First-principles data

[MACE-MPA-0 (machine-learned potential)] RuInS4 in No. 14: atomic volume = 18.5 Å^3/atom
[PET-OMat-S (machine-learned potential)] Cr2TiW2N5 in No. 156, P3m1 atomic arrangement with 5% mixed pairs: atomic volume = 9.5 Å^3/atom
[PET-OMAD-S (machine-learned potential)] PbHg3S2Se2 in No. 42: atomic volume = 29.1 Å^3/atom
[DFT (LDA)] CSe2 in No. 167, external pressure of 1 GPa: atomic volume = 23.3 Å^3/atom
[DFT-r2SCAN] TiNbCo2Cu in No. 65: atomic volume = 13.4 Å^3/atom
[DFT-r2SCAN] MgHg4S3Se2 in No. 160: atomic volume = 26.7 Å^3/atom
[DFT-HSE06] Hg2GeTe4 in No. 82, biaxially strained by -1% in the (100) plane: atomic volume = 33.1 Å^3/atom
[rev-vdW-DF2] WSe2 in No. 187, external pressure of 1 GPa: atomic volume = 20.8 Å^3/atom [lab value: WSe2 (P63/mmc) at ambient pressure: volume 20.15 Å³/atom (diffraction)]